* Sc₄ZrFe₅ [P4/mmm, No. 123], under 2 GPa: r²SCAN (remark: doubtful: the cell's symmetry or starting geometry may have kept it from a lower structure) DOS near E_F (about ±0.2 eV) 1.252 states/eV per atom
* FeCoPtNi5 [Pmm2]: EAM (force field) lowest optical-branch frequency at the BZ center (negative for an imaginary mode) 116.2 cm⁻¹
* Mo₄MnGaSe₈ [F4̄3m, No. 216], (111) in-plane biaxial strain of -2%: GGA-PBEsol lattice parameter a 10.37 Å, ρ_calc 6.804 g cm⁻³, average nearest-neighbor distance ⟨d_NN⟩ 2.357 Å, shortest Mo–neighbor distance in the first coordination shell 2.412 Å, d_max from Mo to its first coordination shell 2.422 Å, perpendicular strain ε_⊥ along the (111) normal 2.148 %
* Hf₂GaN [P6₃/mmc, No. 194]: PET-OMat-S (machine-learned potential) V/N 15.6 A^3/atom
* BiSO [I4/mmm, No. 139]: LDA computed band gap 0.17 eV
* Ga₂SbNAs₂ [P3m1, No. 156]: HSEsol DOS near E_F (about ±0.4 eV) 0.225 states/eV per atom
* MgLa₂ [I4/mmm, No. 139]: r²SCAN V/N 33.3 A^3/atom
* Sr3Ga3Ge2NbO14 [P321]: HSE lattice parameter a 8.415 Å, cell length c 5.121 Å, ρ_calc 4.940 g cm⁻³, average nearest-neighbor distance ⟨d_NN⟩ 1.890 Å
* Cs₂CuAuCl₂Br₄ [I4/mmm, No. 139], under uniaxial strain of -2% in the [100] direction: GGA-PBEsol computed band gap 0.45 eV
* AsF3 [Ama2]: r2SCAN+D3(BJ) median ħω of optical transitions 9.928 eV
* Ga₄Al₃N₄As₃ [Imm2, No. 44]: r2SCAN+SOC V/N 15.0 A^3/atom
* Cs2In2Bi2S [I4/mmm]: HSE DOS near E_F (about ±0.2 eV) 0.361 states/eV per atom
* K₂Al₂S₃Te [C2, No. 5]: MGGAC (remark: doubtful) directional harmonic mean hole mass ⟨1/m_h*⟩⁻¹ 1.720 m₀
* gamma′-trinickel aluminide: SevenNet-0 (machine-learned potential) Hill-averaged shear modulus G_H 69.54 GPa, polycrystalline Young's modulus (Hill) 183.7 GPa, elastic stiffness coefficient c11 220.5 GPa, elastic stiffness coefficient c12 145.9 GPa, elastic stiffness coefficient c44 105.4 GPa, Poisson's ratio from the Hill-averaged bulk and shear moduli 0.321; vs experiment: shear modulus 77.3 GPa (L1_2), Young's modulus 203.1 GPa (L1_2), C11 223 GPa (single crystal, 300 K), C12 148 GPa (quoted from Yoo), C44 125.8 GPa (cubic L12, single crystal), Poisson's ratio 0.3 (L1_2)
* ZrNbInC [P3̄m1, No. 164]: MACE-MPA-0 (machine-learned potential) incompressibility 146 GPa
* Ca₂AgPd₃Al₄ [P4̄m2, No. 115]: GGA-PBEsol V/N 18.9 A^3/atom
* Re₅Fe [Cmmm, No. 65]: EV93 total magnetic moment per atom 0.28 μB per atom
* CaCuO₂ [Cmmm, No. 65]: MACE-MPA-0 (machine-learned potential) V/N 12.1 A^3/atom
* Mg₄Zn₃CdS₈ [C2, No. 5]: HSE computed band gap 3.69 eV
* InGeO₃ [P3̄1m, No. 162]: r²SCAN ΔH_f -1.70 eV/atom
* pyrochlore-type indium disilicate: HSE computed minimum direct band gap 4.293 eV
* Ba3SrNb2O9 [P-3m1], +2.4% uniaxial strain along [11-20]: r²SCAN directional harmonic mean hole mass ⟨1/m_h*⟩⁻¹ 1.846 m₀, energy relative to the unstrained structure 3.959 meV/atom, uniaxial stress (tension positive) 3.513 GPa
* BaSrAl₄S₄Se₄ [C222, No. 21]: r2SCANh computed band gap 4.44 eV
* BaSb [Fm3̄m, No. 225]: PET-MAD-S 1.6 (machine-learned potential) energy difference ΔE with respect to the P6̄2m phase 311.1 meV/atom